Simulation summary

In3AsSb2 (P3m1); DFT (PBE); ρ_calc 5.366 g cm⁻³; average nearest-neighbour interatomic distance 2.775 angstrom; lattice parameter a 4.579 angstrom; lattice constant c 22.60 angstrom; In-site bond length averaged over the 4 nearest neighbours 2.812 angstrom
ordered Ta0.6Nb0.4C (C2/m); DFT (PBEsol) (remark: doubtful: it includes the strain energy of another functional's geometry); E_form -0.7 eV atom⁻¹
ordered Na0.8Li0.2F (I4/mmm), +2% equibiaxial strain in (001), other strain components zero; r2SCAN meta-GGA; E(ε) − E(0) 3.771 meV/atom; direction-averaged in-plane stress σ_ip (positive for tension) 2.489 GPa
AuBiF4 (Cmmm); optB88-vdW; computed direct gap E_g,dir 0.359 eV
Ru2Cu3Al5 (P4/mmm); DFT (PBE); volume per atom 13 Å3/atom
C15 YIr2, -1.5% equibiaxial strain in (001), other strain components zero; DFT (PBEsol); average nearest-neighbour interatomic distance 2.761 angstrom; d_min(Y–first shell) 3.064 angstrom; maximum first-shell bond length around yttrium 3.212 angstrom
Gd3La5Ir2Pb2 (F-43m); PBE+U; lattice parameter a 14.29 angstrom
Pb3HfF10 (Pmmm); PBEsol0; computed bandgap energy 5.2 eV
PtSb2 (P-3m1); PBE+D3(BJ); E_form -0.3 eV atom⁻¹ [experimental value: PtSb2 (Pa-3): formation enthalpy = -159.6 kJ/mol (powder, high-temperature direct synthesis calorimetry)]
ScGa3O6 (Cm); DFT (PBE) (remark: doubtful); m_h* (harmonic average over directions) 1.087 m0
RuSnS4 (Cmmm); DFT (PBEsol); volume per atom 20 Å3/atom
B4N3P (P-6m2); r²SCAN+rVV10; computed direct gap E_g,dir 0.232 eV
WMoSe4, sheet, +3% biaxial strain in its plane; DFT (PBEsol); average nearest-neighbour interatomic distance 2.537 angstrom; vertical distance between the top and bottom atoms 3.268 angstrom; d_min(W–first shell) 2.535 angstrom; maximum first-shell bond length around tungsten 2.541 angstrom
TaNb2N3 (Cmcm), Cmcm order with 56% unlike pairs; DFT-LDA; near-Fermi-level density of states (DOS, window half-width ≈ 0.4 eV) 0.202 states/eV per atom
Ti2CN (Cmmm), shear strain of +2.4% between the [001] and [100] directions; DFT (PBEsol); near-Fermi-level density of states (DOS, window half-width ≈ 0.4 eV) 0.312 states/eV per atom; E(ε) − E(0) 3.335 meV/atom; σ_shear 4.690 GPa
ZnFeCo4S8 (F-43m); PET-OMat-S (machine-learned potential); lowest optical phonon frequency at Γ (imaginary shown as negative) 133.4 cm^-1
RbScRu2O6 (I-42m), lattice fixed to that of KScRu2O6; DFT (PBEsol); near-Fermi-level density of states (DOS, window half-width ≈ 0.2 eV) 0.590 states/eV per atom
ordered Hg0.5Zn0.5Te (P3m1); Stillinger-Weber (force field); volume per atom 31 Å3/atom
Pb3ZrTi2O9 (Pm); WC; computed direct gap E_g,dir 2.282 eV
hexagonal La2O3 (P-3m1), +1% uniaxial strain along [1-100]; PET-MAD-S 1.6 (machine-learned potential); volume per atom 16 Å3/atom [experimental value: unstrained La2O3 (Ia-3): volume = 18.62 Å³/atom (diffraction)]
ordered Si0.5Ge0.5 (P-6m2); GFN1-xTB (tight binding) (remark: doubtful: the gap is so narrow that the bands may be crossed or inverted); computed bandgap energy 0.1 eV [experimental value: Si0.5Ge0.5 (alloy, amorphous): optical gap = 1.43 eV (film, hydrogenated a-Si,Ge:H, about 50 at.% Ge, magnetron sputtered, Tauc plot)]
Mg2CeLa (Fm-3m), +1% equibiaxial strain in (001), other strain components zero; DFT (PBEsol) (remark: doubtful); near-Fermi-level density of states (DOS, window half-width ≈ 0.2 eV) 2.687 states/eV per atom; spin polarization ratio near the Fermi energy 59.15 %
CdAsTe3 (C2/m), -3% biaxial strain in the (001) plane, other dimensions held; rev-vdW-DF2; near-Fermi-level density of states (DOS, window half-width ≈ 0.2 eV) 0.295 states/eV per atom
VReIr6 (P-6m2), (10-10)-plane biaxial strain: -1.5%; PET-OMat-S (machine-learned potential); E(ε) − E(0) 15.74 meV/atom; direction-averaged in-plane stress σ_ip (positive for tension) -11.95 GPa
GeCSi2O8 (P3); HSE06@PBE; computed bandgap energy 6.0 eV
Si11C (Pm), (001)-plane biaxial strain: +0.5%; DFT (PBEsol); near-Fermi-level density of states (DOS, window half-width ≈ 0.4 eV) 0.071 states/eV per atom
TaNbCN (P-6), +2% uniaxial strain along [0001]; DFT (PBE); volume per atom 12 Å3/atom
ordered PbS0.5Se0.25Te0.25 (Pm), +2.25% equibiaxial strain in (100), other strain components zero; DFT (PBE); electron effective mass 0.28 m0
Zr3Si4C3Ge4 (R3m); rVV10; near-Fermi-level density of states (DOS, window half-width ≈ 0.4 eV) 0.464 states/eV per atom
c-BP; B3LYP; computed direct gap E_g,dir 4.927 eV [experimental value: BP (F-43m): smallest direct gap = 4.25 eV (film, photo- and electroreflectance)]
CsTlBrF2 (Imm2); DFT-LDA; volume per atom 25 Å3/atom
FeVN2Cl2 (P-6m2), -1% uniaxial strain along [1-100]; rev-vdW-DF2; volume per atom 15 Å3/atom